Computed values

vdW-DF3-opt1 predicts that A7 P in R-3m has a N(E) within ~0.2 eV of EF of 0.147 states/eV per atom.
HSE gives Cu4RuHf in F-43m, cubic a N(E) within ~0.2 eV of EF of 0.555 states/eV per atom.
GGA-PBEsol predicts that Y2Cu3Zn in R-3m (on the lattice of Y2Ir3Zn) has a N(E) within ~0.2 eV of EF of 0.655 states/eV per atom, a Drude ħω_p (rms average over x, y and z) of 4.368 eV, an in-plane Drude plasma frequency of 4.065 eV, an intraband plasma energy for polarisation parallel to the c axis of 4.918 eV, an orientationally averaged ρλ figure of merit of 12.32 10⁻¹⁶ Ω m² and an in-plane ρ0 × λ (⊥ c) of 13.91 10⁻¹⁶ Ω m².
optB86b-vdW gives Sn2Cu5Ag in Amm2, orthorhombic (remark: doubtful) a N(E) within ~0.2 eV of EF of 0.281 states/eV per atom.
LDA gives PtAg in P-3m1 (on the lattice of AuAg) a N(E) within ~0.2 eV of EF of 0.923 states/eV per atom and an average Fermi velocity of 4.048 10⁵ m/s.
HSE12 gives BaSrZn4 in P6/mmm a N(E) within ~0.2 eV of EF of 0.664 states/eV per atom.
GGA-PBEsol gives Sn3Cu2 in P-3m1, trigonal a N(E) within ~0.2 eV of EF of 0.397 states/eV per atom, a Drude ħω_p (rms average over x, y and z) of 8.625 eV, an in-plane Drude plasma frequency of 8.064 eV, an intraband plasma energy for polarisation parallel to the c axis of 9.650 eV, an orientationally averaged ρλ figure of merit of 8.120 10⁻¹⁶ Ω m² and an in-plane ρ0 × λ (⊥ c) of 9.185 10⁻¹⁶ Ω m².
WC predicts that AgNiMg2 in P4/mmm, tetragonal has a N(E) within ~0.2 eV of EF of 0.460 states/eV per atom and an average Fermi velocity of 6.372 10⁵ m/s.
r²SCAN gives Zr3Te in Pm-3m, cubic a N(E) within ~0.2 eV of EF of 1.139 states/eV per atom, a Drude ħω_p (rms average over x, y and z) of 4.999 eV and an orientationally averaged ρλ figure of merit of 9.123 10⁻¹⁶ Ω m².
vdW-DF predicts that CuPdBaSi in R3m, rhombohedral has a N(E) within ~0.2 eV of EF of 0.465 states/eV per atom and an average Fermi velocity of 5.834 10⁵ m/s.
HSE gives NiCuLaGe2 in I-4m2, tetragonal a N(E) within ~0.2 eV of EF of 0.337 states/eV per atom.
GGA-PBEsol predicts that GaB4N3P2 in Cm, monoclinic has a N(E) within ~0.2 eV of EF of 0.114 states/eV per atom.
HSE predicts that VGeBi in I4mm has a N(E) within ~0.2 eV of EF of 0.591 states/eV per atom, an average Fermi velocity of 4.762 10⁵ m/s, a G_VRH of 43.56 GPa, an E_Hill of 111.1 GPa, an elastic stiffness constant C11 of 184.6 GPa and an elastic stiffness constant C12 of 97.49 GPa.
WC gives Ru3Ta2Ti in P4/mmm, tetragonal a N(E) within ~0.2 eV of EF of 0.914 states/eV per atom.
rVV10 gives TlSiTe3 in C2/m, monoclinic a N(E) within ~0.2 eV of EF of 0.557 states/eV per atom.
SG4 gives NiPtY in Imma, orthorhombic (remark: doubtful: the average over energy may be far from the value at the Fermi level itself, and can even change the other way) a N(E) within ~0.2 eV of EF of 0.543 states/eV per atom.
LDA predicts that Zn4AuTi in P6/mmm, hexagonal (on the lattice of ZrAuZn4) has a N(E) within ~0.2 eV of EF of 0.513 states/eV per atom.
HSE predicts that half-Heusler NiZnSb has a N(E) within ~0.2 eV of EF of 0.297 states/eV per atom and an average Fermi velocity of 10.78 10⁵ m/s.
SCAN+rVV10 gives InAgY4 in P4/mmm, tetragonal a N(E) within ~0.2 eV of EF of 1.319 states/eV per atom.
r²SCAN gives InPdO2 in R-3m, rhombohedral a N(E) within ~0.2 eV of EF of 0.133 states/eV per atom, a Drude ħω_p (rms average over x, y and z) of 3.433 eV, an in-plane Drude plasma frequency of 4.164 eV, an intraband plasma energy for polarisation parallel to the c axis of 0.821 eV, an orientationally averaged ρλ figure of merit of 28.33 10⁻¹⁶ Ω m² and an in-plane ρ0 × λ (⊥ c) of 19.26 10⁻¹⁶ Ω m².
WC gives Ti2BTe in R-3m, rhombohedral a N(E) within ~0.2 eV of EF of 0.682 states/eV per atom and an average Fermi velocity of 3.216 10⁵ m/s.
LDA (VWN) predicts that 2H-Au has a N(E) within ~0.2 eV of EF of 0.298 states/eV per atom and an average Fermi velocity of 12.90 10⁵ m/s.
GGA-PBEsol predicts that rock-salt HfN in Fm-3m, cubic (+1% biaxial strain in the (111) plane) has a N(E) within ~0.2 eV of EF of 0.300 states/eV per atom, an average Fermi velocity of 10.88 10⁵ m/s, a Drude ħω_p (rms average over x, y and z) of 9.165 eV, an in-plane Drude plasma frequency of 9.190 eV, an intraband plasma energy for polarisation parallel to the c axis of 9.114 eV and an orientationally averaged ρλ figure of merit of 6.633 10⁻¹⁶ Ω m². In experiments on HfN (Fm-3m), the plasma energy is 8.01 eV (film, 295 K, Drude-Lorentz fit to published optical spectra).
MGGAC gives FeMnNb4Ta4 in Cmmm, orthorhombic a N(E) within ~0.2 eV of EF of 0.655 states/eV per atom.
BLYP predicts that AlPtSr in P-62m, hexagonal has a N(E) within ~0.2 eV of EF of 0.494 states/eV per atom.
r²SCAN predicts that MoS3 in Imma, orthorhombic (+1% biaxial strain in the (001) plane) has a N(E) within ~0.2 eV of EF of 0.647 states/eV per atom, a total energy per atom referenced to zero strain of 2.115 meV/atom and a direction-averaged in-plane stress σip (positive for tension) of 1.850 GPa.
LAK gives Mo2C in P-31m, trigonal a N(E) within ~0.2 eV of EF of 0.641 states/eV per atom.
PBEsol+SOC gives RuNi2Ag in R-3m a N(E) within ~0.2 eV of EF of 1.190 states/eV per atom.
WC gives Cu4Si in I4/m, tetragonal (+2.25% uniaxial strain along [001]) a N(E) within ~0.2 eV of EF of 0.269 states/eV per atom.
GGA-PBEsol gives AgY2Mg in P4/mmm, tetragonal a N(E) within ~0.2 eV of EF of 1.000 states/eV per atom, an average Fermi velocity of 2.630 10⁵ m/s, a G_VRH of 28.17 GPa, an E_Hill of 72.13 GPa, an elastic stiffness constant C11 of 84.41 GPa and an elastic stiffness constant C12 of 48.71 GPa.
LDA gives Sn8CuCo in C222, orthorhombic a N(E) within ~0.2 eV of EF of 0.400 states/eV per atom.
LDA gives Nb2Se in P4/nmm a N(E) within ~0.2 eV of EF of 0.635 states/eV per atom.